Calculated properties

DFT-PBEsol gives La2RuGaSb (P4/mmm, No. 123) a c33 of 190.1 GPa, a c44 of 21.34 GPa, a ν_VRH of 0.302, a longitudinal acoustic velocity (polycrystalline average) of 3.970 km/s, a shear sound speed (polycrystalline) of 2.114 km/s and a Debye temperature derived from elastic moduli of 234.0 K.
r2SCANh predicts that SrPbHf2O6 (Imm2, No. 44) ([001] axis strained by +2%, remaining dimensions unchanged) has a computed direct band gap of 4.889 eV.
DFT-PBEsol predicts that Lu5TlWO12 (P1, No. 1) has a Debye temperature derived from elastic moduli of 367.9 K.
DFT-r2SCAN gives SrCaZrPbO6 (R3, No. 146) ([1-100] axis strained uniaxially by -1.6%) a unit cell dimension a of 5.750 Å, a length of lattice vector c of 14.48 Å, a density of 6.206 g/cm^3, an avg. NN distance r_NN of 2.157 Å, a min. Ca–1NN distance of 2.364 Å and a d_max from Ca to its first coordination shell of 2.468 Å.
B1WC predicts that Pb5SSe3Te (I4mm, No. 107) ([001] axis strained uniaxially by -2.25%) has a computed electronic band gap of 0.81 eV.
MS-PBEl gives ScNaS2 (R-3m, No. 166) an E_f of -1.82 eV/atom.
PBEsol+D3 gives ZnInAsSe (R3m) (+0.5% biaxial strain in the (0001) plane) a cell volume per atom of 25.5 Å^3/atom.
SevenNet-0 (machine-learned potential) predicts that MgY2ScP (P4/mmm, No. 123) has a bulk modulus B_0 of 56 GPa.
PET-MAD-S 1.6 (machine-learned potential) gives CdBeSSe (P3m1) an E_f of -0.84 eV/atom.
r2SCAN+D4 predicts that SrMgC2O6 (R-3, No. 148) (remark: without LO-TO splitting) has an ω_max(Γ) of 1458 cm⁻¹.
SCAN+rVV10 gives Ti6PdCd (Pm-3, No. 200) an E_f of -0.25 eV/atom.
LC-ωPBE gives monoclinic Lu2O3 (C2/m, No. 12) a cell volume per atom of 12.9 Å^3/atom. Experiment gives Lu2O3 (I213) a volume of 13.94 Å³/atom (diffraction).
DFT-r2SCAN predicts that Sn2Si7C (R3m, No. 160) (-0.75% isotropic strain within the (0001) plane) has a computed electronic band gap of 0.00 eV.
DFT-PBEsol predicts that Ba2Bi2S5 (C2/m) has an arithmetic mean of the Voigt and Reuss shear moduli of 19.27 GPa, a Hill-averaged Young's modulus of 51.45 GPa, a ν_VRH of 0.335, a longitudinal acoustic velocity (polycrystalline average) of 3.807 km/s, a shear sound speed (polycrystalline) of 1.896 km/s and a Debye temperature derived from elastic moduli of 205.3 K.
G0W0+BSE gives chalcopyrite MgSiN2 (I-42d) a refractive index at 589 nm including excitonic effects of 2.102.
DFT-HSE06 gives KNa2As (Fm-3m) a computed electronic band gap of 1.22 eV.
DFT-PBEsol predicts that CdIn2SiN4 (I-42m, No. 121) (5 GPa) has a cell volume per atom of 13.1 Å^3/atom.
optB88-vdW predicts that CoPS (Pmn21) (+2% uniaxial strain along [100], other dimensions held) has a strain energy E_s of 4.300 meV per atom and a uniaxial tensile stress (negative in compression) of 5.132 GPa.
DFT-HSE06 predicts that BaPdO3 (P6322, No. 182) (in the CaPdO3 lattice) has an avg. NN distance r_NN of 2.040 Å and a mean Ba-site bond distance (CN = 6) of 2.429 Å.
MS2 gives La3ZnCdSn2 (Imm2) (remark: doubtful: it includes the strain energy of another functional's geometry) an E_f of -0.66 eV/atom.
DFT-PBEsol predicts that In4SnSb (P4/mmm, No. 123) has an E_f of 0.03 eV/atom.
DFT-r2SCAN predicts that YRhCuSi2 (I-4m2) has a ρ × λ parallel to the c axis of 7.674 10⁻¹⁶ Ω m².
DFT-PBEsol gives TaNbCr4 (F-43m, No. 216) a near-Fermi-level density of states (DOS, window half-width ≈ 0.2 eV) of 1.084 states/eV per atom, an arithmetic mean of the Voigt and Reuss shear moduli of 76.08 GPa, a Hill-averaged Young's modulus of 207.5 GPa, a c11 of 342.5 GPa, a c12 of 209.8 GPa and a c44 of 83.40 GPa.
DD-r2SCANH gives KHI2 (I4/mcm) a computed electronic band gap of 5.95 eV.
r2SCAN+D3(BJ)-ATM gives Ba2CaF6 (Immm, No. 71) an E_f of -4.19 eV/atom.
PET-MAD-S 1.6 (machine-learned potential) gives InGa2AlN2As2 (Pm, No. 6) an arithmetic mean of the Voigt and Reuss shear moduli of 43.19 GPa, a Hill-averaged Young's modulus of 113.0 GPa, a ν_VRH of 0.308, a theoretical Vickers hardness (H_v, empirical model) of 6.521 GPa, a longitudinal acoustic velocity (polycrystalline average) of 5.330 km/s and a shear sound speed (polycrystalline) of 2.806 km/s.
SCAN gives Co2SnGe2 (P-3m1, No. 164) an E_f of 0.02 eV/atom.
DFT-r2SCAN gives ThCr2Si2-type GdIr2Si2 (-1% isotropic strain within the (001) plane) a magnetic moment of 0.00 μB per atom.
DFT-r2SCAN predicts that rhombohedral BaTiO3 ([11-20] axis strained by +1.5%, remaining dimensions unchanged) has an avg. NN distance r_NN of 2.060 Å, a min. Ti–1NN distance of 1.879 Å and a d_max from Ti to its first coordination shell of 2.180 Å.
HSEsol gives LiCa2NS (P4/mmm, No. 123) a computed electronic band gap of 2.03 eV.
DFT-PBEsol gives KTlO2 (P63/mmc, No. 194) (remark: doubtful) a static ε_r of 13.3.
DFT-PBEsol predicts that Ti2Pt2GeSn (R3m, No. 160) has an effective mass of electrons of 0.57 mₑ.